According to PET-OMAD-S (machine-learned potential), ZrTiGe2 in P-6m2 (started as P3m1) has an E_form of -0.68 eV per atom. At the RPBE level, CoNiB2 in Amm2 shows a mean density of states in a window of roughly ±0.2 eV centred on E_F of 0.527 states/eV per atom and a Fermi-surface average of v_F of 3.221 10⁵ m/s. According to PBE+D3(BJ), NbPBr in P-6m2 (-1% biaxial strain in the (0001) plane) has a mean density of states in a window of roughly ±0.4 eV centred on E_F of 0.655 states/eV per atom, an E(ε) − E(0) of 2.176 meV/atom and an average in-plane stress (tensile positive) of -1.743 GPa. At the DFT-r2SCAN level, ZrRu3C in Pm-3m (at 6 GPa) shows a mean density of states in a window of roughly ±0.2 eV centred on E_F of 0.278 states/eV per atom. At the DFT-PBE level, PdNi2 in P-3m1 shows a net magnetization of 0.56 Bohr magnetons per atom. According to DFT-r2SCAN, KSc2TaO6 in P4mm (remark: doubtful) has an average electron effective mass of 0.96 m_0. At the SCAN level, ilmenite sodium metabismuthate (at 4.5 GPa) shows a computed VBM–CBM gap of 1.49 eV. Experiment gives NaBiO3 (R-3) at ambient pressure an optical gap of 2.6 eV (at an unstated temperature). According to DFT (LDA), Pb2HfZrO6 in P4/mmm (at 12 GPa) (remark: without LO-TO splitting) has a highest phonon wavenumber at q = 0 (without LO–TO splitting) of 868 cm-1. According to DFT-HSE06, CdMnTe2 in P-3m1 has a net magnetization of 1.25 Bohr magnetons per atom. At the DFT-PBE level, VPtTe4 in P2/m shows a net magnetization of 0.27 Bohr magnetons per atom. At the PET-OMat-S (machine-learned potential) level, Ni3Pd in Fm-3m shows a C11 of 143.3 GPa, a C12 of 203.5 GPa and a C44 of 116.7 GPa. At the PBE+D3 level, K5AgSe3 in P-62m (+1.5% biaxial strain in the (0001) plane, other dimensions held) shows a computed VBM–CBM gap of 1.05 eV. At the DFT (LDA) level, Al4AsSb3 in Cmmm (at 4 GPa) shows a volume per atom of 19.3 Å³ per atom. At the DFT-PBE level, Nb2AsP in Imm2 (-0.75% uniaxial strain along [001]) (remark: doubtful) shows a mean density of states in a window of roughly ±0.2 eV centred on E_F of 0.188 states/eV per atom. At the PET-MAD-S 1.6 (machine-learned potential) level, BaCaZr2O6 in P4/mmm shows a volume per atom of 14.3 Å³ per atom. According to HSE06@PBE, orthorhombic strontium dihydride has a computed VBM–CBM gap of 4.11 eV.